Within HSE06, corrected for spin-orbit coupling, tetragonal thallium monosulfide (space group I4/mcm, No. 140) is found to have an E_f of -0.2 eV atom⁻¹. When TlS (I4/mcm) is measured, the formation enthalpy is -52.72 kJ/mol (298 K).
Within vdW-DF3-opt2, Zn2GeO4 (zinc germanate) (space group R-3, No. 148) is found to have an E_f of -1.7 eV atom⁻¹.
CaC2-type lutetium dicarbide (space group I4/mmm, No. 139) was studied in optB88-vdW, where its a-axis lattice constant equals 3.565 Å and its cell parameter along the c axis equals 6.041 Å. Measurements on LuC2 (I4/mmm) find a = 3.563, c = 5.964 Å (diffraction).
YCo3B2 (space group P6/mmm, No. 191) was studied in DFT-r2SCAN, where its spin moment at the Co site equals 0.62 μ_B.
Within r2SCAN+rVV10, cubic spinel cadmium indate is found to have an E_f of -1.7 eV atom⁻¹.
Within DFT-HSE06, CsSmGeSe4 (space group P212121, No. 19) (on the r2SCAN+rVV10 structure) (remark: 4f levels left out) is found to have a calculated E_gap of 2.6 eV. Experiment gives CsSmGeSe4 (P212121) a band gap of 2.2 eV.
Within DFT-r2SCAN, CdI2-type tin diselenide is found to have an E_f of -0.4 eV atom⁻¹. When SnSe2 (P-3m1) is measured, the formation enthalpy is -124.7 kJ/mol, or -0.4308 eV/atom (298 K).
Within HISS, rock-salt RbI (space group Fm-3m) (on the r2SCAN+rVV10 structure) is found to have a calculated lowest direct bandgap of 5.31 eV. When it is measured, the band gap is 6.1 eV (rocksalt).